{"compound": "CaMnIrSi2", "space_group": "I-4m2", "method": "r2SCAN", "states at the Fermi level [per eV per atom]": 0.28}
{"compound": "BaGe2O5", "space_group": "Cmce", "method": "r2SCAN", "elastic constant (C11) [GPa]": 311, "elastic constant (C12) [GPa]": 85.3, "elastic constant (C13) [GPa]": 49.2, "elastic constant (C22) [GPa]": 266, "elastic constant (C23) [GPa]": 47.5, "elastic constant (C33) [GPa]": 147}
{"compound": "BaIr₆Ga₁₂", "space_group": "#166", "method": "r2SCAN", "permittivity at 633 nm (ε1)": 7.9, "permittivity at 633 nm (ε2)": 16}
{"compound": "CaCo2GeC", "space_group": "Cmcm", "method": "r2SCAN", "field gradient Vzz (Ca) [×10²¹ V/m²]": -1.32, "field gradient's asymmetry (Ca)": 0.28, "quadrupole coupling size (Ca) [MHz]": 1.30, "highest NQR line (Ca) [MHz]": 0.277, "field gradient Vzz (Co) [×10²¹ V/m²]": 5.80, "field gradient's asymmetry (Co)": 0.42}
{"compound": "K3CePu2O9", "space_group": "Cm", "method": "HSE06", "calculated least direct gap [eV]": 2.16}
{"compound": "ZrPd₂Cd", "space_group": "#225", "method": "r2SCAN", "reflectance (450 nm) [%]": 39, "reflectance (550 nm) [%]": 39, "reflectance (633 nm) [%]": 34, "reflectance (650 nm) [%]": 33}
{"compound": "K₄HCl₃", "space_group": "#65", "method": "r²SCAN+rVV10", "distance to the next valence band [eV]": 2.04}
{"compound": "Pt₂NiIn", "space_group": "#123", "method": "r2SCAN", "mean Bader basin volume (Pt) [Å³]": 18.1, "mean Bader basin volume (Ni) [Å³]": 11.3, "mean Bader basin volume (In) [Å³]": 13.1}
{"compound": "Sr₃SeO₆", "space_group": "#14", "method": "r²SCAN shifted to the HSE06 gap", "refractive index at long wavelengths": 1.84, "electronic permittivity": 3.39, "refractive index at 589 nm": 1.87, "birefringence at long wavelengths": 0.008, "birefringence at 589 nm": 0.009, "Abbe number": 49}
{"compound": "BaMgPt", "space_group": "#62", "method": "r2SCAN", "absorption of a small sphere in water (400 to 700 nm) [μm²/μm³]": 26, "absorption of a small sphere in water (700 to 1350 nm) [μm²/μm³]": 5.7}
{"compound": "La₃Pt₂ZnIn₃", "space_group": "#189", "method": "r2SCAN", "electrons per atom (filled shells, Zn 3d)": 9.9, "band centre from the Fermi level (filled shells, Zn 3d) [eV]": -7.57, "electrons per atom (filled shells, In 5s)": 1.2, "band centre from the Fermi level (filled shells, In 5s) [eV]": -5.51, "electrons per atom (filled shells, In 5p)": 2.2, "band centre from the Fermi level (filled shells, In 5p) [eV]": -2.33}
{"compound": "BaCaAs", "space_group": "#139", "method": "r²SCAN+rVV10", "electrons per atom (filled shells, Ba 5p)": 6.0, "band centre from the Fermi level (filled shells, Ba 5p) [eV]": -14.43, "electrons per atom (filled shells, As 4s)": 1.8, "band centre from the Fermi level (filled shells, As 4s) [eV]": -10.41, "electrons per atom (filled shells, As 4p)": 5.0, "band centre from the Fermi level (filled shells, As 4p) [eV]": -2.43}
{"compound": "C₁₂H₁₂BiI₃N₂", "space_group": "#2", "method": "r²SCAN+rVV10 shifted to the HSE06 gap", "refractive index at 589 nm (at 42° from a)": 1.99, "refractive index at 589 nm (at 15° from c)": 2.06, "refractive index at 589 nm (at 48° from a)": 2.23}
{"compound": "C13H12Br2N4OZn", "space_group": "P-1", "method": "HSE06", "calculated least direct gap [eV]": 2.51, "calculated band gap with spin-orbit coupling [eV]": 2.45}
{"compound": "NbMn₄P₂", "space_group": "#136", "method": "r2SCAN", "interband ε2 (0.5 eV)": 78, "interband ε2 (0.75 eV)": 62, "interband ε2 (1 eV)": 42, "interband ε2 (1.25 eV)": 36, "interband ε2 (1.5 eV)": 30, "interband ε2 (2 eV)": 22}
{"compound": "YMg₅Ag", "space_group": "#63", "method": "r2SCAN", "nearest neighbours (Mg–Ag) [Å]": 2.73, "nearest neighbours (Y–Ag) [Å]": 2.99, "nearest neighbours (Mg–Mg) [Å]": 3.00}
{"compound": "Ag₃AuZn₄", "space_group": "#139", "method": "r2SCAN", "interband ε2 (3 eV)": 8.7, "interband ε2 (5 eV)": 3.3}
{"compound": "LiPa₂O₅", "space_group": "#15", "method": "r2SCAN", "states at the Fermi level per eV per atom of its element (Pa 6d)": 0.020, "states at the Fermi level per eV per atom of its element (Pa 5f)": 0.98, "states at the Fermi level per eV per atom of its element (O 2p)": 0.012}
{"compound": "Sr₂YNi₂GaO₇", "space_group": "#46", "method": "r²SCAN+U shifted to the HSE06 gap", "onset of direct absorption at 1 per μm [eV]": 3.57, "calculated onset above band gap [eV]": 0.95, "onset of direct absorption at 10 per μm [eV]": 4.76, "direct absorption at 589 nm [per μm]": 0.00, "efficiency of an ideal solar cell 0.5 μm thick by direct absorption [%]": 1.2}
{"compound": "CsRbSe₃", "space_group": "#36", "method": "r²SCAN+rVV10 shifted to the HSE06 gap", "refractive index at long wavelengths": 2.22, "electronic permittivity": 4.92, "refractive index at 589 nm": 2.61, "birefringence at long wavelengths": 0.526, "birefringence at 589 nm": 0.920, "onset of direct absorption at 1 per μm [eV]": 1.83}
{"compound": "Hf₂ZrCu₆", "space_group": "#191", "method": "r2SCAN", "resistivity times mean free path along worst axis [×10⁻¹⁶ Ω m²]": 15.9}
{"compound": "Fe2AlGe", "space_group": "Fm-3m", "method": "r2SCAN", "reflectance (450 nm) [%]": 46, "reflectance (550 nm) [%]": 50, "reflectance (633 nm) [%]": 51, "reflectance (650 nm) [%]": 50}
{"compound": "Ni", "space_group": "#166", "expt.": "Ni (Fm-3m): plasma energy = 4.9 eV, product of resistivity and mean free path = 18.3 10⁻¹⁶ Ω m² (film, 295 K, by Fuchs' model, Fuchs-Sondheimer fit of resistivity against thickness)", "method": "r2SCAN", "plasma frequency [eV]": 6.77, "rms Fermi velocity [×10⁵ m/s]": 4.71, "resistivity times mean free path [×10⁻¹⁶ Ω m²]": 6.22, "lowest plasma frequency [eV]": 6.00, "highest plasma frequency [eV]": 7.13, "resistivity times mean free path along best axis [×10⁻¹⁶ Ω m²]": 5.37}
{"compound": "Rb₆Cu₂O₅", "space_group": "#8", "method": "r²SCAN shifted to the HSE06 gap", "refractive index at 589 nm (at 40° from c)": 1.71, "refractive index at 589 nm (along b)": 1.86, "refractive index at 589 nm (at 44° from a)": 2.39}